Calculated properties

* Se (P3121): PBE+D3(BJ) incompressibility 28 GPa [measured: bulk modulus = 9.1 GPa (hexagonal, 298 K)]
* t-Te, -4.5% strain along [1-100], no Poisson relaxation: PET-OMat-S+D3(BJ) (machine-learned potential) (remark: without LO-TO splitting) top zone-centre optical mode 141 cm^-1 [measured: unstrained Te (P3221): highest zone-centre phonon = 142 cm⁻¹ (Raman)]
* Ag2AuSn (Amm2): PW91 formation energy per atom -0.04 eV atom⁻¹
* LaO6Sc2Y (P-3m1): PBEsol formation energy per atom -3.59 eV atom⁻¹
* GeMoPd (P4/nmm): PET-MAD-S 1.6 (machine-learned potential) V/N 15.7 Å^3/atom
* LiScTe4 (P21/c): PBEsol lattice parameter along the a axis 6.922 angstrom, b-axis length 6.970 angstrom, lattice parameter c 6.956 angstrom, crystallographic density D_x 5.564 g/cc, mean distance to the closest neighbouring atom 2.818 angstrom, β (conventional cell) 90.39 degrees
* HfO6PbSrZr (Pm): r2SCAN (remark: doubtful: it includes the strain energy of another functional's geometry) formation energy per atom -3.24 eV atom⁻¹
* Ge3Ir4Ni4Si5 (Pm): PBEsol V/N 13.6 Å^3/atom